Compound  Symmetry  System  Functional  Remark  Result  experimental value
Mg₂ZnAs₂  No. 43  carriers: both  DFT-HSE06  -  HSE06 conduction-band effective mass in the light-mass direction 0.25 m_e; effective mass m* of electrons along the axis of largest mass from the HSE06 hybrid functional 0.44 m_e; assured conduction-band density of states effective mass at the HSE06 level 0.31 m_e; electron complexity factor (HSE06) 1; assured electron complexity factor (HSE06) 1; min[E_CB2(k) − E_CB1(k)] for k near the CBM (HSE06) 0.90 eV  -
MgSnAsP  No. 24  -  r2SCAN+rVV10  -  κL along the highest-κ direction at 300 K (r2SCAN, BTE) 13.16 W/(m K)  -
CsCdInS₃  No. 63  -  vdW-DF3-opt2  -  E_form -0.83 eV/atom  -
WBO3  R-3c  double counting: following, kelvin: 600  r2SCAN+DMFT at 600 K, paramagnetic  -  energy gap from paramagnetic DMFT 2.3 eV; largest long-lived local moment along one axis in paramagnetic DMFT 2.83 Bohr magnetons; max. local √⟨m_z²⟩ (DMFT) 2.97 Bohr magnetons  -
Ruddlesden–Popper Sr3Ti2O7  I4/mmm  -  DFT-r2SCAN  -  net magnetic moment μ 0.00 Bohr magnetons per atom  -
AgBr  P4/nmm  -  r2SCAN+rVV10  -  cell volume per atom 23.9 Å^3/atom  AgBr (Fm-3m): volume 24.07 Å³/atom (diffraction)
La2MgGeO6  R-3  -  DFT-r2SCAN  -  E_form -3.12 eV/atom  -
Pa₃C  No. 71  (001) surface  r2SCAN+rVV10  -  surface energy γ 1.77 J/m2  -
β-PrZnPO  R-3m  -  DFT-r2SCAN  -  E_form -2.00 eV/atom  -
KScS2  R-3m  -  r2SCAN+rVV10  -  calculated VBM–CBM gap 2.08 eV  -
orthorhombic perovskite thallium calcium chloride  -  -  r2SCAN+rVV10  -  net magnetic moment μ 0.00 Bohr magnetons per atom  -
LiNiGa₂  No. 123  -  r2SCAN+rVV10  -  net magnetic moment μ 0.00 Bohr magnetons per atom  -
TiTaB₂  No. 26  (010) surface  DFT-r2SCAN  -  surface energy γ 3.34 J/m2  -
Ho₁₃Cr₅Sb₆O₄₂  No. 2  -  r2SCAN+U  4f moments left out; the magnetic order is undecided  site magnetic moment (max.) 2.46 Bohr magnetons; volume magnetization μ0M 0.22 T; energy of the lowest non-ferromagnetic order relative to the ferromagnetic state 0.0 meV per magnetic atom  -
Ho4SnTe3  I4/mmm  -  isotropic Eliashberg theory in r2SCAN  -  Tc (iso. Eliashberg, r2SCAN) 0.0 K  -
HoScRu₂B₄  No. 31  -  r2SCAN with the coupling to phonons  -  r2SCAN Sommerfeld coefficient 24.32 mJ/(mol K²)  -
GeSi₂N₄  No. 227  temperature: 300  Boltzmann equation in PET-MAD, on a structure that the potential relaxed and DFT didn't  -  isotropic average of the lattice thermal conductivity κl at 300 K from MLP-based BTE calculations 79.03 W/(m K); highest principal lattice thermal conductivity at 300 K from the Peierls–Boltzmann equation with a machine-learned force field 79.03 W/(m K); lowest principal lattice thermal conductivity (LTC) at 300 K from a phonon BTE calculation with a machine learning potential (MLP) 79.03 W/(m K); ratio of maximum to minimum directional lattice thermal conductivity at 300 K from the Boltzmann transport equation with a machine learning interatomic potential 1.00; average isotopically pure lattice thermal conductivity at 300 K (BTE, machine-learning potential) 86.13 W/(m K); mode-averaged relative phonon linewidth ⟨Γ/ω⟩ (MLFF + BTE, 300 K) 0.39 %  -
NdB3O6  C2/c  -  DFT-PBEsol  4f moments left out  net magnetic moment μ 0.00 Bohr magnetons per atom  -
CaTiN₂  No. 122  -  DFT-HSE06  -  calculated smallest direct band-gap energy Eg,dir 3.86 eV; crystal density 3.37 g/cm3; energy relative to competing phases 81 meV/atom  -
BaSr2Ge3O9  P-1  -  Boltzmann equation in the hybrid HSE06  -  wave-like tunneling fraction of κL at 300 K from the Boltzmann transport equation with HSE06 24.24 %; κ_lat anisotropy (most conductive over least conductive direction) at T = 300 K in HSE06 1.4; lowest principal lattice thermal conductivity κ_lat at T = 300 K with the HSE06 hybrid functional 1.18 W/(m K); mode-averaged phonon linewidth normalized by frequency at 300 K with the HSE06 hybrid functional 3.0 %; orientationally averaged κph at T = 300 K from the BTE with HSE06 force constants 1.41 W/(m K)  -
Ba₃Dy₂Ag₂O₅Te₂  No. 36  -  r2SCAN+rVV10  4f levels left out  calculated VBM–CBM gap 2.22 eV  -
Ta₃MoC₄  No. 221  -  DFT-r2SCAN  -  cell volume per atom 10.9 Å^3/atom  -
Ba₃CeTe₇  No. 44  -  r2SCAN+rVV10  -  net magnetic moment μ 0.00 Bohr magnetons per atom  -
Rb₃As₉P₂  No. 60  -  r2SCAN+rVV10  -  orientation-averaged dn/dp 130.28 10⁻³ per GPa; maximum stress-optic coefficient 197.27 per TPa; highest AO figure of merit for longitudinal acoustic waves 436.80 10⁻¹⁵ s³/kg; highest value of the Brillouin figure n⁷p²/(ρv) 5366.3 10⁻⁹ m² s/kg  -